Calculated properties

## lithium niobite (LiNbO2), uniaxial strain ε = -3% along [11-20]
r²SCAN results
volume: 9 Å³/atom
observed: unstrained LiNbO2 (P63/mmc): volume = 9.66 Å³/atom (diffraction)

## Zr2Ti2AsSb (I4mm)
WC results
calculated band gap: 0.0 eV

## rhombohedral K3Ag3Bi2 (No. 166)
PBEsol+SOC results
remark: doubtful: it includes the strain energy of another functional's geometry
formation energy: -0.2 eV/atom

## orthorhombic LiAl2TaO6 (No. 58)
GGA-PBEsol results
remark: without LO-TO splitting
highest zone-center phonon frequency: 952 cm-1

## orthorhombic YPdAs (No. 62)
TPSS results
remark: doubtful: it includes the strain energy of another functional's geometry
formation energy: -1.2 eV/atom

## YScCu2O4 (P-3m1)
r²SCAN results
calculated band gap: 2.7 eV

## monoclinic BaCO3, pressurized to 12 GPa
HSE06 results
calculated smallest direct gap: 6.795 eV

## tetragonal KAg2SbSe4 (No. 121), -0.5% biaxial strain parallel to (100)
MACE-MPA-0 (machine-learned potential) results
energy relative to the unstrained cell: -2.076 meV/atom
mean in-plane stress, positive in tension: 0.493 GPa

## cubic Sc2AuCu (No. 225)
HSE06 results
remark: without LO-TO splitting
highest zone-center phonon frequency: 236 cm-1

## orthorhombic Ag2CdTiS2Se2 (No. 42)
r²SCAN results
calculated smallest direct gap: 1.199 eV

## cubic MnGe4 (No. 229)
MVS results
net magnetic moment: 0.8 μB/atom

## Zn4GaGe (Pmmm)
PET-OMat-S (machine-learned potential) results
remark: doubtful: it relaxed to a cell whose proportions differ from the given one's by over 8%; without LO-TO splitting
highest zone-center phonon frequency: 206 cm-1